- Sr3InO (Pm-3m): PBEsol (remark: without LO-TO splitting) highest zone-center phonon 220 cm⁻¹
- AgBiF4 (I4_1/amd), under biaxial strain of +2.4% in the (001) plane, other dimensions fixed: PBEsol+D3 energy relative to the unstrained cell 9.790 meV/atom, mean in-plane stress, positive in tension 3.903 GPa
- Hg4SSeTe2 (I-42m): PET-OMat-S+D3(BJ) (machine-learned potential) (remark: without LO-TO splitting) highest zone-center phonon 228 cm⁻¹
- AlGe2Sb (I-42d), -0.8% biaxial strain in the (001) plane: HSE06 computed smallest direct gap 0.964 eV, energy relative to the unstrained cell 1.120 meV/atom, mean in-plane stress, positive in tension -0.858 GPa
- PbSn2ZnSe3S (Cm): PBEsol (remark: doubtful) static dielectric constant 32
- Bi2STeI2 (P3m1): optPBE-vdW bulk modulus 18 GPa
- Ruddlesden-Popper Sr3Fe2O6 (I4/mmm), strained +3% in shear between [001] and [110]: r2SCAN (remark: not the ground state) density of states within about 0.4 eV of the Fermi level 0.165 states/eV per atom, spin polarisation near the Fermi level -50.45 %, largest spin moment on one atom 3.730 μB, energy relative to the unstrained cell 2.263 meV/atom, shear stress 1.744 GPa
- MoN2 (molybdenum dinitride) (P-6m2): LDA computed band gap 1.0 eV
- Rb2Ra2S2O (Cm): HSE06 highest zone-centre vibration of the computed cell 300.1 cm⁻¹, energy of mixing from Rb2Ra2O3 and Rb2Ra2S3 in the C2/m structure 23.82 meV/atom
- AgAuS (P2_1/m), under biaxial strain of +2% in the (100) plane, other dimensions fixed: rVV10 (remark: without LO-TO splitting) highest zone-center phonon 284 cm⁻¹
- PdS6F2 (C2/m): r2SCAN+rVV10 electron effective mass 0.98 electron masses
- CaGeO3 (calcium metagermanate) (Cmcm), at the lattice parameters of CaSnO3: r2SCANh computed band gap 2.8 eV
- vacancy-ordered double perovskite Rb2SeBr6: r2SCAN lowest optical phonon at the zone centre (negative if imaginary) 18.08 cm⁻¹
- Cd4SnGeO8 (C2/m), +0.5% biaxial strain parallel to (010): HSE12 volume 13 Å³ per atom
- TaSnSe2 (P-6m2): SCAN+rVV10 volume 23 Å³ per atom
- Li2Cu (I4/mmm): HSE12s density of states within about 0.2 eV of the Fermi level 0.345 states/eV per atom, mean Fermi velocity 7.825 10⁵ m/s
- Pd2AuZn3 (P4/mmm), at 2.5 GPa: HSE06 computed band gap 0.0 eV
- BeMgSn2As4 (I-4): AK13 (remark: doubtful) electron effective mass 0.28 electron masses
- AlGa2NAs2 (Imm2), under uniaxial strain of +1.5% in the [100] direction: r2SCAN+D3(BJ)-ATM volume 18 Å³ per atom
- Zr2Se3Te (P-6m2): LDA volume 25 Å³ per atom
- ZrHfZn4 (F-43m): HSE06 density of states within about 0.2 eV of the Fermi level 1.037 states/eV per atom
- Ca2AgAuCu2Si4 (C222): PBEsol longitudinal speed of sound in a polycrystal 5.192 km/s, transverse speed of sound in a polycrystal 2.797 km/s, elastic Debye temperature 360.4 K
- CaNi2As2 (I4/mmm), at the lattice parameters of CaRu2As2: PBEsol+DMFT computed band gap 0.0 eV; vs experimental value: unstrained CaNi2As2 (I4/mmm): band gap 0 eV (a metal, no gap)
- Ga2TeSe (P-6m2), +2.4% [11-20] uniaxial strain, lateral dimensions fixed: HSE06+D3 lowest optical phonon at the zone centre (negative if imaginary) 14.43 cm⁻¹